DFT results

Within PET-OMAD-S (machine-learned potential), TaRu2Al (space group P4/mmm) (+1.5% uniaxial strain along [100], other dimensions held) is found to have a strain energy E_s of 3.886 meV atom⁻¹ and a uniaxial tensile stress (negative in compression) of 5.722 GPa. Within DFT (PBEsol), Ca2AsH (space group P-6m2) (at 6 GPa) is found to have a mean atomic volume of 24 Å³ per atom. Within DFT (PBEsol), monoclinic strontium zinc tungstate (uniaxially strained by +1.5% along [010], zero transverse strain) is found to have a mean NN distance of 2.063 Å, a shortest W–neighbor distance in the first coordination shell of 1.928 Å and a distance from tungsten to the furthest atom in its first coordination sphere of 1.934 Å. A15 triniobium germanide was studied in rSCAN (remark: doubtful: it includes the strain energy of another functional's geometry), where its formation energy equals -0.3 eV/atom. As measured, Co (Im-3m) has a saturation moment per atom of 1.41 μB (bcc). bcc cobalt metal was studied in DFT (PBE), where its magnetic moment equals 1.8 μB per atom. MgZn2PSb (space group P4mm, tetragonal) was studied in PET-OMat-S (machine-learned potential), where its mean atomic volume equals 22 Å³ per atom. Experimentally, GaN (wurtzite, P63mc) at ambient pressure has a bulk modulus of 195 GPa. Within GFN1-xTB (tight binding), gallium(III) nitride (GaN) (space group P63/mmc, hexagonal) (at 10 gigapascals) is found to have a bulk modulus K of 141 GPa. In the lab, InP (P63mc) shows a = 4.142, c = 6.801 Å (nanostructure, X-ray diffraction). In the lab, InP (cubic, F-43m) shows a density of 4.79 g/cm³. Within DFT-LDA, wurtzite InP (space group P63mc) is found to have a length of lattice vector a of 4.115 Å, a c-axis length of 6.759 Å, a ρ_calc of 4.885 g/cm^3 and a mean NN distance of 2.523 Å. Sn2WMoS8 (space group Pmm2) (-3% biaxial strain in the (100) plane) was studied in r2SCAN+rVV10, where its calculated E_gap equals 0.0 eV. Within DFT (PBEsol), an ultrathin sheet of WSeTe (uniaxial strain of -0.5% parallel to the shortest primitive vector) is found to have an in-plane transverse strain of 0.079 %. Within DFT-LDA, Ta2NbCo9 (space group P4/mmm, tetragonal) is found to have a mean atomic volume of 11 Å³ per atom. Within LDA (VWN), PbZnSe2 (space group P3m1, trigonal) is found to have a CBM effective mass of 0.34 mₑ. Mg2ZrTiO6 (space group P4/mmm, tetragonal) was studied in DFT (PBEsol), where its calculated E_gap equals 0.6 eV. Re2CoSi (space group F-43m, cubic) was studied in RPBE, where its formation energy equals 0.1 eV/atom. In3Au5O4 (space group C2/m, monoclinic) was studied in DFT (PBEsol), where its average nearest-neighbor distance at the 2-coordinate Au site equals 2.036 Å. Within r2SCAN meta-GGA, Mg4OsN4 (space group P-43m) (remark: doubtful) is found to have a highest spin magnetic moment among all atomic sites of 1.217 Bohr magnetons. In experiments on Cu2ZnGeSe4 (I-42m), the volume is 21.73 Å³/atom (diffraction). stannite CZGSe was studied in PBE+D3, where its mean atomic volume equals 22 Å³ per atom. Al2PAs (space group Cm, monoclinic) was studied in HSE06@PBE, where its calculated E_gap equals 2.1 eV. Experiment gives unstrained Bi2Te3 (R-3m) a smallest direct gap of 0.18 eV. bismuth(III) telluride (Bi2Te3) (space group R-3m, rhombohedral) ((0001)-plane biaxial strain: +0.8%) was studied in HSE06@PBE, where its calculated smallest direct gap equals 0.480 eV. Experiment gives Ag2O (Pn-3m) a volume of 17.98 Å³/atom (diffraction). cubic Ag2O (space group Pn-3m) was studied in DFT (PBEsol), where its mean atomic volume equals 17 Å³ per atom. Within DFT (PBE), K3Ta2NbO9 (space group P4/mmm, tetragonal) (shear strain of +2.25% between the [100] and [001] directions) is found to have a calculated E_gap of 1.6 eV. Ag2ZnO2 (space group P21/c, monoclinic) ((100)-plane biaxial strain: -1%) was studied in DFT (PBE), where its calculated E_gap equals 0.0 eV. CdFeOS (space group R3m, rhombohedral) (under uniaxial strain of -1.5% in the [0001] direction) was studied in optB88-vdW (remark: doubtful: the average over energy may be far from the value at the Fermi level itself, and can even change the other way), where its density of states N(E) averaged over approximately E_F ± 0.2 eV equals 0.696 states/eV per atom. Hf3C2 (space group R3m, rhombohedral) was studied in PET-OMAD-S (machine-learned potential), where its mean atomic volume equals 15 Å³ per atom. FeCu3 (space group P4/mmm, tetragonal) ((001)-plane biaxial strain: +2.4%) was studied in DFT (PBEsol), where its length of lattice vector a equals 3.617 Å, its c-axis length equals 3.553 Å, its ρ_calc equals 8.804 g/cm^3, its mean NN distance equals 2.535 Å, its shortest Fe–neighbor distance in the first coordination shell equals 2.535 Å and its distance from iron to the furthest atom in its first coordination sphere equals 2.558 Å. BaSrHf2S6 (space group P-6m2) was studied in MACE-MPA-0 (machine-learned potential), where its mean atomic volume equals 26 Å³ per atom. Within r2SCAN meta-GGA, cubic perovskite CsCdF3 (space group Pm-3m) (+3.6% uniaxial strain along [001], other dimensions held) is found to have a strain energy E_s of 6.602 meV atom⁻¹ and a uniaxial tensile stress (negative in compression) of 3.498 GPa. In experiments on KBe2BO3F2 (R32), the volume is 11.78 Å³/atom (diffraction). Within PET-MAD-S 1.6 (machine-learned potential), KBBF (KBe2BO3F2) (space group R32, rhombohedral) is found to have a mean atomic volume of 12 Å³ per atom. Na2CuP (space group Cmcm, orthorhombic) (under uniaxial strain of +2.4% in the [100] direction) was studied in DFT (PBEsol), where its distance from sodium to the furthest atom in its first coordination sphere equals 3.323 Å and its mean transverse normal strain equals -0.210 %. YIn3N4 (space group C2/m) was studied in DFT (PBE), where its calculated smallest direct gap equals 0.697 eV. When Bi8Te9 (R-3m) is measured, a = 4.41, c = 103 Å. Within PBE+D3(BJ), Bi8Te9 (space group R-3m, rhombohedral) is found to have a ρ_calc of 8.216 g/cm^3, a mean NN distance of 3.100 Å, a length of lattice vector a of 4.408 Å, a c-axis length of 101.6 Å and an avg. 1NN shell distance (Bi site) of 3.141 Å. Ag2O3 (space group Fdd2) was studied in HSE06@PBE, where its calculated E_gap equals 1.7 eV.